Simulation summary

Sr₂RhPaO₆ (Fm3̄m)
functional: hybrid DFT (HSE06)
calculated least direct gap: 3.96 eV
calculated band gap with spin-orbit coupling: 3.87 eV
calculated least direct gap with spin-orbit coupling: 3.89 eV

Y₃CmS₆ (P2₁/m)
functional: hybrid DFT (HSE06)
calculated least direct gap: 1.96 eV
calculated band gap with spin-orbit coupling: 1.94 eV

C₁₅H₁₇CuN₅O (P2₁)
functional: r²SCAN+rVV10
calculated least direct gap: 1.78 eV

Ba₂PbWO₆ (C2/m)
functional: hybrid DFT (HSE06)
calculated least direct gap: 2.99 eV
calculated band gap with spin-orbit coupling: 2.62 eV
calculated least direct gap with spin-orbit coupling: 2.71 eV

Sr2(PO4)Cl (Pbcm)
functional: DFT (r2SCAN)
calculated least direct gap: 6.00 eV

monazite-type praseodymium orthovanadate
functional: hybrid DFT (HSE06)
remark: 4f levels left out
calculated least direct gap: 5.18 eV
measured: PrVO4 (I41/amd): band gap 3.06 eV (optical absorption)

Ba₄Mn₃TiO₁₂ (R3̄m)
functional: hybrid DFT (HSE06)
calculated least direct gap: 3.61 eV

CeCuOTe (P2₁/m)
functional: hybrid DFT (HSE06)
calculated least direct gap: 2.10 eV